CdAlON (space group Pmc21) by HSE06 => calculated VBM–CBM gap 0.68 eV
Ag₂GeS₃ (space group Cc) by HSE06 => calculated VBM–CBM gap 1.55 eV; vs measured: Ag2GeS3 (Cmc21): band gap = 1.98 eV (optical absorption edge)
MgCd₂Se₂S (space group Cmc2₁) by r2SCAN+rVV10 => calculated VBM–CBM gap 1.96 eV
La₃ScO₆ (space group R-3) by HSE06 => calculated VBM–CBM gap 5.63 eV